Calculated properties

orthorhombic Ho2Co2In (Pbam) / DFT-PBE / mean atomic volume: 19.7 Å^3/atom
rhombohedral RuCoNiPdSi8 (R3m) / DFT-PBE / mean atomic volume: 14.4 Å^3/atom
monoclinic ZrGeO4 (zirconium germanate) (C2/m) / MACE-MPA-0 (machine-learned potential) / mean atomic volume: 13.5 Å^3/atom [experiment: ZrGeO4 (I41/a): volume 10.41 Å³/atom (diffraction)]
tetragonal InGa2AsSb2 (I-4m2), ε_[100] = +0.5%, uniaxial / SevenNet-l3i5+D3(BJ) (machine-learned potential) / mean atomic volume: 28.6 Å^3/atom
galena (PbS) (Fm-3m) / revPBE / mean atomic volume: 28.0 Å^3/atom [experiment: volume 25.86 Å³/atom (120 K, diffraction)]
TiSiC2 (P3m1) / SevenNet-l3i5 (machine-learned potential) / mean atomic volume: 11.8 Å^3/atom
tetragonal CdAl2Te4 (I-4), under 4 GPa / SevenNet-l3i5 (machine-learned potential) / mean atomic volume: 30.2 Å^3/atom
monoclinic ZnV2O6 (zinc metavanadate) (C2), ε_[001] = +1.5%, uniaxial / PET-OMat-S (machine-learned potential) / mean atomic volume: 14.7 Å^3/atom [experiment: unstrained ZnV2O6 (C2): volume 11.07 Å³/atom (diffraction)]
3R-molybdenum disulfide, under 4 GPa / PET-MAD-S 1.6+D3(BJ) (machine-learned potential) / mean atomic volume: 16.6 Å^3/atom [experiment: MoS2 (R3m) at ambient pressure: volume 17.73 Å³/atom (diffraction)]
trigonal Ga3Al5N8 (P3m1), ordered, space group P3m1, 12% unlike pairs / SevenNet-0 (machine-learned potential) / mean atomic volume: 11.0 Å^3/atom
CsSrF3 (Pm-3m) / DFT-PBE / mean atomic volume: 22.7 Å^3/atom
Sr2CuCl4I2 (I4/mmm), at 4.5 GPa / rVV10 / mean atomic volume: 28.3 Å^3/atom
tetragonal CrFeNi2 (P4mm) / MEAM (force field) / mean atomic volume: 11.5 Å^3/atom
L10 iron platinum / DFT-PBE / mean atomic volume: 14.0 Å^3/atom [experiment: volume 13.70 Å³/atom (diffraction)]
trigonal SnSi2C3 (P3m1), biaxially strained by -3% in the (0001) plane / DFT-PBE / mean atomic volume: 12.1 Å^3/atom
Sr2Zr2P3Cl3 (Amm2) / DFT-PBE / mean atomic volume: 25.1 Å^3/atom
paraelectric lithium niobate, biaxially strained by +0.5% in the (0001) plane / PET-MAD-S 1.6 (machine-learned potential) / mean atomic volume: 10.7 Å^3/atom [experiment: unstrained LiNbO3 (R-3c): volume 10.29 Å³/atom (diffraction)]
SiSn (P63mc), at 2 GPa / CHGNet 0.3.0 (machine-learned potential) / mean atomic volume: 27.0 Å^3/atom
C (Fd-3m) / DFT-r2SCAN / mean atomic volume: 5.6 Å^3/atom [experiment: volume 5.67 Å³/atom (diffraction)]
tetragonal Sr2TiNbO6 (P4/mmm), biaxially strained by +1% in the (001) plane / DFT-PBEsol / mean atomic volume: 12.6 Å^3/atom
SnGe7 (R3), +3.6% biaxial strain in the (0001) plane / GFN1-xTB (tight binding) / mean atomic volume: 23.6 Å^3/atom
ε-Ag3Sn (Pmmn), ε_[001] = -1.6%, uniaxial / PET-MAD-S 1.6 (machine-learned potential) / mean atomic volume: 18.8 Å^3/atom [experiment: unstrained Ag3Sn (Pmmn): volume 18.49 Å³/atom (diffraction)]
cubic lanthanum titanium trioxide (Pm-3m) / DFT (LDA) / mean atomic volume: 11.7 Å^3/atom [experiment: volume 12.05 Å³/atom (diffraction)]
trigonal WMoSe4 (P-3m1), under 3 GPa / GFN1-xTB (tight binding) / mean atomic volume: 18.3 Å^3/atom
monoclinic BiSb3Se2Te4 (Cm), biaxially strained by -0.8% in the (001) plane / MACE-MPA-0 (machine-learned potential) / mean atomic volume: 33.3 Å^3/atom
rhombohedral CuMnTe2 (R-3m) / SevenNet-0 (machine-learned potential) / mean atomic volume: 21.8 Å^3/atom
cubic Sr2GaBiO6 (Fm-3m) / DFT-PBEsol / mean atomic volume: 13.1 Å^3/atom
rhombohedral Mg3Al2O6 (R3m), under 4 GPa / SevenNet-l3i5 (machine-learned potential) / mean atomic volume: 10.5 Å^3/atom
tetragonal Lu2ScAlO6 (I4/m), under 16 GPa / DFT-PBEsol / mean atomic volume: 10.1 Å^3/atom
Pd2SnSi (Pmn21) / DFT-r2SCAN / mean atomic volume: 17.1 Å^3/atom
cubic Ti3Ge (Pm-3n) / PET-OMat-S (machine-learned potential) / mean atomic volume: 16.1 Å^3/atom
hexagonal Zr6GaSn (P-6m2), biaxially strained by -3% in the (0001) plane / PET-OMat-S (machine-learned potential) / mean atomic volume: 20.8 Å^3/atom